DFT results

bismuth vanadium tetraoxide (BiVO4) (space group Pmn2_1) by at 0 K, PBEsol => max. clamped EO coefficient rij 14.82 pm/V, maximum n³r (clamped) 179.9 pm/V, maximum ratio of clamped n³r to the dielectric constant in the field direction 5.61 pm/V
ReSc6Sb2 (space group P-62m) by DFT (PBE) => atomic volume 23 A^3/atom
Zr3LiP4 (space group Pm-3m) by anisotropic Eliashberg theory in PBEsol => superconducting transition temperature from anisotropic Eliashberg theory 1.1 K
silver aluminum ditelluride (AgAlTe2) (space group P-4m2) by DFT (r2SCAN) => atomic volume 31 A^3/atom [experimental value: AgAlTe2 (I-42d): volume 29.31 Å³/atom (diffraction)]
LaSrON (space group I4_1md) by r2SCAN+rVV10 => ρ 5.94 g/cm3, E_hull (compound itself excluded from the hull) 42 meV/atom, cohesion energy 5.73 eV/atom
Ir3Lu2Li7 (space group P4/mmm) by DFT (r2SCAN) => width of the photon-energy range with indefinite permittivity 0.00 eV, C*ab 12, lightness L* 83, a* (+ red, − green) 0.00, b* (yellowness/blueness) 12, lowest plasma energy Ep over electric-field directions 3.53 eV
MgTeO4 (space group Cmmm) by DD-r2SCANH with spin-orbit coupling => smallest vertical gap relative to the band gap Eg, both from DD-r2SCANH 0.00 eV
Ti3SnC (space group Pm-3m) by r2SCAN+rVV10 => formation energy -0.7 eV/atom
NbTi2As (space group P4_2/mmc) by DFT (r2SCAN) => ρ 6.78 g/cm3, E_hull (compound itself excluded from the hull) 221 meV/atom, density of states at the Fermi energy 1.26 per eV per atom
TaBiBa2O6 (space group R-3) by hybrid DFT (HSE06) => atomic volume 16 A^3/atom
BaSnTe2 (space group R-3m) by r2SCAN+rVV10 => hole effective mass in the heaviest direction 0.84 m₀, splitting between the top two valence bands at the VBM 0.78 eV, minimum CB to CB+1 separation ΔE_min around the CBM 0.37 eV, closest approach in energy of the top valence band to the next lower band around the VBM 0.62 eV, splitting between the spin-up and spin-down conduction band minima 0.00 eV, splitting between the spin-up and spin-down valence band maxima 0.00 eV
Zr3Sc2Sb3 (space group P6_3/mcm) by DFT (PBEsol) => formation energy -0.8 eV/atom
MgH3SCl3 (space group Pm) by DFT (r2SCAN) => magnetic moment per atom 0.0 μ_B/atom
magnesium indium telluride (MgIn2Te4) (space group I-42m), start: r²SCAN by derived from G0W0@r2SCAN => calculated absolute offset of the G₀W₀ energy gap Eg from 1.7 eV 0.15 eV
Li2MgSb (space group F-43m) by DFT (r2SCAN) => ρ 3.23 g/cm3, E_hull (compound itself excluded from the hull) 282 meV/atom, cohesion energy 2.20 eV/atom, density of states at the Fermi energy 0.31 per eV per atom
Lu2C3Cl2 (space group I4/mmm) by r2SCAN+D4 => calculated minimum direct band gap 0.82 eV
Pb2BaF6 (space group Immm) by DFT (r2SCAN) => magnetic moment per atom 0.0 μ_B/atom
Na3ScB2O6 (space group Pnnm) by DFT (r2SCAN) => magnetic moment per atom 0.0 μ_B/atom
CsSbSCl2 (space group Cm) by hybrid DFT (HSE06) => calculated minimum direct band gap 1.04 eV
NiSiSe (space group Pca2_1) by r2SCAN+rVV10 => ρ 6.02 g/cm3, E_hull (compound itself excluded from the hull) 174 meV/atom, cohesion energy 4.49 eV/atom
NaSbP2Se6 (space group P21) by r2SCAN+rVV10 => calculated band gap 1.9 eV
SnF (space group R-3m) by vdW-DF-cx => formation energy -1.5 eV/atom
PtCaSi3 (space group I4mm) by DFT (PBEsol) => electrical resistivity of a square nanowire 8 nm wide at 300 K 37.3 μΩ·cm
ScTlO2 (space group Pmmn) by optB86b-vdW => atomic volume 16 A^3/atom
tetragonal YC2 (space group I4/mmm) by DFT (PBEsol) => resistivity ρ at 300 K 13 μΩ·cm [experimental value: resistivity 30 μΩ cm (CaC2 type, polycrystal, 293 K, hot-pressed, 3-20% porosity)]
SnSrNa2S4 (space group Fmm2) by r2SCAN+rVV10 => maximum electromechanical coupling coefficient k_t² 24.9 %, highest longitudinal piezoelectric stress constant 1.31 C/m², largest transverse piezoelectric stress coefficient e31,f of a film clamped in plane 1.47 C/m², maximum energy harvesting figure of merit e31,f²/ε 9.9 GPa, hydrostatic piezoelectric coefficient dh 29.3 pC/N, max. thickness-shear k² 51.1 %
Ga2Mg2CaN4 (space group Cm) by DFT (r2SCAN) => ε_inf 5.44, lowest optical phonon frequency at Γ 111 cm-1, frequency of the highest optical mode at the Γ point (LO–TO splitting included) 760 cm-1, mean wavenumber of the polar vibrational modes 170 cm-1
AcBa2SbO6 (space group R-3) by hybrid DFT (HSE06) => calculated band gap 5.5 eV
MnNi3O4 (space group I4/mmm) by r2SCAN+U => ρ 6.38 g/cm3, E_hull (compound itself excluded from the hull) 25 meV/atom
ZnSbAs (space group I212121) by hybrid DFT (HSE06) => calculated band gap 0.3 eV
K2CsPO4 (space group I-42m), temperature: 300 by PET-OMAD, anharmonic (SCPH), static frequency at 300 K (on a structure that the potential relaxed and DFT didn't) => static frequency of the lowest Γ-point optical phonon at 300 K from SCPH with a machine-learned potential 37 cm-1
α-lithamide by the Bethe-Salpeter equation (on r2SCAN's bands) => BSE binding energy of the lowest singlet exciton 1.186 eV, first bright exciton energy above S1 0.000 meV, energy of the first non-dark singlet exciton relative to the lowest singlet 0.000 meV, total oscillator strength of the lowest bright exciton 1.60 per nm³, f_osc (first bright exciton, optimal polarization) 2.4 per nm³, ΔEST 294.0 meV